Calculated properties

Crystal	Space group	Method	Result	measured
rhombohedral K4ZnP2	R-3m	GW (G0W0 from PBEsol)	calculated min. direct gap 2.053 eV	-
orthorhombic Sr2Mg2HfScPt4	C222	optPBE-vdW	cell volume per atom 23 Å^3/atom	-
hexagonal MgB2	-	PBEsol	cell volume per atom 9 Å^3/atom	volume 9.68 Å³/atom (diffraction)
tetragonal Ta4ZrRh	P4/mmm	r²SCAN+SOC	DOS within ~0.2 eV of E_F 0.945 states/eV per atom	-